Calculated properties

Ca4Bi2O9 (No. 165) | HSE06 | calculated lowest direct bandgap 3.21 eV
CaPt3 (No. 221), (111) face | the study of adsorption in HSE06+D4 (starting from r2SCAN's structures) | ΔE_H* (HSE06+D4) -1.047 eV | adsorption energy E_ads of CO calculated using HSE06 with the D4 dispersion correction -2.61 eV | E_ads(H) − E_ads(CO) (HSE06+D4) 1.57 eV
Mo3Rh4 (No. 63) | r2SCAN | crystal density 11.57 g/cm3 | decomposition energy ΔEd (compound minus competing phases) 2 meV per atom | E_coh per atom 5.74 eV/atom | density of states at the Fermi energy 0.71 per eV per atom
SmCoSi2 (Cmcm) | r2SCAN | V/N 17 Å³/atom
SrFeIrO6 (C2) | r2SCAN | V/N 14 Å³/atom
GdCuGe (No. 194) | r2SCAN | V/N 20 Å³/atom
Ag24ReP23S24 (No. 8) | r2SCAN (remark: the magnetic order is undecided) | maximum local magnetic moment 0.82 Bohr magnetons | μ_0M_s 0.02 T | energy change from FM to the most stable non-FM ordering 0.0 meV per magnetic atom
TiTa2C3 (No. 164) | r2SCAN | surface energy weighted by Wulff facet area fractions 1.76 J m-2 | percentage area of the main crystallographic form in the equilibrium habit 100 % | flatness of the equilibrium crystal shape 1 | elongation of the equilibrium crystal shape 1 | equilibrium crystal shape (ECS) sphericity Ψ 0.81 | energy of formation of a 5 nm nanocrystal -0.645 eV/atom
AuGa2 (Fm-3m), (331) surface | r2SCAN | surface energy 0.8 J m-2
LaMoO3 (No. 62), (121) face | PET-MAD, on structures that it relaxed and DFT didn't (remark: on (121), next to La, Mo and O) | energy barrier for dissociating gaseous N2 on the surface from a machine learning force field (MLFF), with structures optimised by the same model 2.52 eV | ΔE‡(N2* dissociation, MLIP//MLIP) 4.11 eV | MLIP transition-state energy for N2 dissociation on MLIP-relaxed structures 2.52 eV
AgC2N3 (P3121), (10-10) surface | r2SCAN+rVV10 | surface energy 0.2 J m-2
ZnSnSb2 (zinc tin antimonide) (No. 122) | r2SCAN+rVV10 | formation energy -0.1 eV/atom
Sr2TcO4 (No. 139) | r2SCAN+rVV10 | maximum local magnetic moment 1.45 Bohr magnetons | μ_0M_s 0.00 T | energy change from FM to the most stable non-FM ordering -332 meV per magnetic atom
VO (Pmmn), double counting: following, kelvin: 600 | r2SCAN+DMFT at 600 K | proportion of states on the magnetic ions at the poorer edge of the DMFT band gap, defined as 0 if the gap is absent or set by a broad band 92 %
OsSbTe (No. 14) | HSE06 | calculated lowest direct bandgap 1.91 eV | calculated electronic band gap Eg with SOC included 1.47 eV
Ge2As2Te5 (No. 164) | r2SCAN+D4 | shear modulus G 27 GPa | Young's modulus E 66 GPa
CaGa5 (P6/mmm) | r2SCAN+rVV10 | total magnetic moment per atom 0.0 μ_B/atom
Li2SnS3 (No. 15) | HSE06 | calculated lowest direct bandgap 2.35 eV | calculated electronic band gap Eg with SOC included 2.30 eV [experimental value: band gap 2.38 eV (monoclinic), band gap 2.38 eV]
YCo9Si4 (No. 140) | r2SCAN | formation energy -0.4 eV/atom
β-gallium(III) selenide, H in an interstitial position (H(i)) | rev-vdW-DF2 (remark: in a cell of 10 atoms, may include the filling of a band) | binding energy of an extra hydrogen atom to the host lattice -1.08 eV
ilmenite-type magnesium metastannate (No. 148), Sn-site Zn (ZnSn) | the study of a defect (r2SCAN, against HSE06's band edges, with one trapped carrier's self-interaction removed) | defect formation energy E_f (EF at midgap, most favorable chemical potentials) 2.63 eV
BaLa8CoSi6O26 (No. 143) | r2SCAN+U (remark: the magnetic order is undecided) | maximum local magnetic moment 2.69 Bohr magnetons | μ_0M_s 0.06 T | energy change from FM to the most stable non-FM ordering 0.0 meV per magnetic atom
Pd4Te (Fdd2) | r2SCAN | shear modulus G 22 GPa | Young's modulus E 62 GPa
CdZn3Se4 (P-43m) | G₀W₀@r2SCAN, before the exciton | calculated Eg (G0W0, no excitonic correction) 2.42 eV
2H-tungsten disulfide | r2SCAN+rVV10 | V/N 18 Å³/atom [experimental value: volume 17.68 Å³/atom (diffraction)]
TbTeI (No. 59) | HSE06+D3 | crystal density 6.35 g/cm3 | decomposition energy ΔEd (compound minus competing phases) 50 meV per atom
ZnCN2 (zinc cyanamide) (No. 119) | r2SCAN+rVV10 | crystal density 3.42 g/cm3 | E_coh per atom 4.91 eV/atom
cubic germanium selenide | r2SCAN | formation energy -0.1 eV/atom [experimental value: GeSe (Pnma): formation enthalpy -50.3 kJ/mol, or -0.261 eV/atom (298.15 K, fluorine combustion calorimetry)]
Sc2In2S (R-3m) | r2SCAN | total magnetic moment per atom 0.0 μ_B/atom
Sc6Zr2N (C2/c) | r2SCAN | total magnetic moment per atom 0.3 μ_B/atom
V2Ru3Be (No. 164), (21-32) face | r2SCAN | work function 4.2 eV
Ba2ZnWO6 (Fm-3m) | r2SCAN+rVV10 | crystal density 7.76 g/cm3 | decomposition energy ΔEd (compound minus competing phases) -31 meV per atom | E_coh per atom 5.94 eV/atom